| compound | symmetry | case | method | remark | calculated bandgap [eV] | expt. |
|---|---|---|---|---|---|---|
| CsYCdSe$_3$ | Cmcm | cell and ions relaxed in r2SCAN+rVV10 | G₀W₀@r2SCAN | - | 3.8 | optical gap = 2.54 eV (for light along the 11.1 Å axis, at an unstated temperature, by optical absorption, on a single crystal) |
| B1 rubidium chloride | - | cell and ions relaxed in r2SCAN+rVV10 | QSGW with the vertex | - | 8.7 | band gap = 8.2 eV (rocksalt, 80 K, direct, Γ15(3/2)-Γ1 interband threshold, optical absorption) |
| GdB6 | Pm-3m | - | HSE06 | - | 0.0 | - |
| skutterudite cobalt triantimonide | - | single point on the r2SCAN geometry | LAK | - | 0.6 | band gap = 0.23 eV (skutterudite) |
| NdB6 | Pm-3m | - | B3LYP | 4f levels left out | 0.0 | - |
| LiCa3OsO6 | R-3c | - | PBE0 | - | 3.5 | - |
| spinel ZnGa2O4 | Fd-3m | on the r2SCAN structure | CAM-B3LYP | - | 7.5 | - |
| Cd2Re2O7 | Fd-3m | - | HSE06 | - | 0.0 | band gap = 0 eV (pyrochlore, a metal, no gap) |